Calculated properties

## La2Th3 (I4/mmm, tetragonal), (110) surface
r²SCAN+rVV10 results
surface energy: 1.13 J/m^2

## ScMgCF (P63mc)
r2SCAN meta-GGA results
formation energy from the elements: -1.65 eV per atom

## NiMoO3 (Cmcm, orthorhombic)
r2SCAN meta-GGA results
formation energy from the elements: -1.69 eV per atom

## Ta2O5 (I4_1/amd, tetragonal)
r2SCAN meta-GGA results
calculated minimum direct band gap: 3.35 eV
experimental value: Ta2O5 (Amm2): band gap = 4.0 eV (powder, diffuse reflectance)